Computed values

## LaScO3 (R3c)
PBE0 results
calculated direct gap Eg^dir: 6.72 eV
calculated energy gap including spin-orbit interaction: 6.70 eV
D_calc: 5.78 g/cm3
decomposition energy ΔEd (compound minus competing phases): 23 meV/atom
experimental value: LaScO3 (Pnma): band gap = 6.0 eV (onset of optical conductivity); LaScO3 (perovskite, Pnma): density = 5.786 g/cm³ (from unit-cell volume)